| crystal | space group | system | observed | functional | remark | result |
|---|---|---|---|---|---|---|
| SnHfSe$_{2}$S$_{2}$ | - | atomically thin sheet, +1.6% in-plane uniaxial strain perpendicular to the shortest lattice vector | - | HSE06 | doubtful | E$_{vac}$ − E$_{CBM}$ 6.24 eV |
| InGa$_{2}$YN$_{4}$ (indium gallium yttrium nitride) | P3m1 | - | - | PBEsol | doubtful | relative permittivity ε$_{r}$ (electronic contribution, averaged over directions) 7.462 |
| GaP (gallium phosphide) | R$\bar{3}$m | - | GaP (phase not stated): hole mass 0.6 m_e (4 K) | PBE+D4 | - | hole eff. mass (directional harmonic avg.) 0.218 m₀ |
| intermetallic PdAuSn$_{6}$Bi$_{2}$ | P2 | +1.2% biaxial strain parallel to (100) | - | rev-vdW-DF2 | - | theoretical E$_{gap}$ 0.00 eV |
| V$_{2}$NiSi$_{6}$ (vanadium nickel silicide) | Immm | - | - | optB88-vdW | - | cell volume per atom 14.5 Å³/atom |
| YPtGa | P-62m | - | - | r²SCAN | - | formation energy -1.19 eV/atom |
| bcc Fe | - | - | band gap 0 eV (a metal, no gap) | SCAN | - | theoretical E$_{gap}$ 0.00 eV |
| Pb$_{4}$CI$_{4}$ | I4/mmm | - | - | LDA | - | cell volume per atom 29.8 Å³/atom |
| InGa$_{3}$Te$_{4}$ (indium gallium telluride) | P3m1 | - | - | PBE+D3(BJ) | - | frequency of the lowest Γ-point optical mode (negative values denote imaginary frequencies) 20.49 cm-1 |
| RuCuBaYO$_{5}$ | P4mm | +1.6% biaxial strain parallel to (001) | - | PBEsol | - | cell volume per atom 12.8 Å³/atom |
| TiNbGe$_{2}$ (titanium niobium germanide) | Cmmm | under 5 GPa pressure | - | PET-OMAD-S (machine-learned potential) | - | cell volume per atom 15.5 Å³/atom |
| AuInAl | F-43m | - | - | PBE | - | density of electronic states g(E) within roughly 0.2 eV on either side of the Fermi level 0.313 states/eV per atom; mean Fermi velocity ⟨v$_{F}$⟩ 11.58 10⁵ m/s; modulus of rigidity (Hill average) 23.22 GPa; Young's modulus (Voigt–Reuss–Hill average) 63.29 GPa; C$_{11}$ 101.3 GPa; C$_{12}$ 64.55 GPa |
| In3GaSb2P2 | Cmm2 | - | - | PBEsol | - | longest center-to-vertex distance in the Ga coordination polyhedron 2.634 angstrom |
| MgHgI$_{4}$ (magnesium mercury iodide) | P$\bar{4}$m2 | -0.75% biaxial strain parallel to (001) | - | GW (G₀W₀@LDA) | - | theoretical E$_{gap}$ 2.93 eV |
| PbTi2SnO6 | P4/mmm | - | - | LDA | - | theoretical E$_{gap}$ 1.08 eV |
| trigonal Te | - | under uniaxial strain of +1.6% in the [1$\bar{1}$00] direction | unstrained Te (hexagonal-rhombohedral, P3121): density 6.24 g/cm³ (293 K); unstrained Te (trigonal, P3121): a = 4.46 Å | PBEsol | - | cell parameter a 4.361 angstrom; c 5.935 angstrom; crystallographic density D$_{x}$ 6.567 g cm⁻³; avg. NN distance r$_{NN}$ 2.906 angstrom; minimum first-shell coordination distance d$_{min}$ of Te 2.904 angstrom; longest center-to-vertex distance in the Te coordination polyhedron 2.910 angstrom |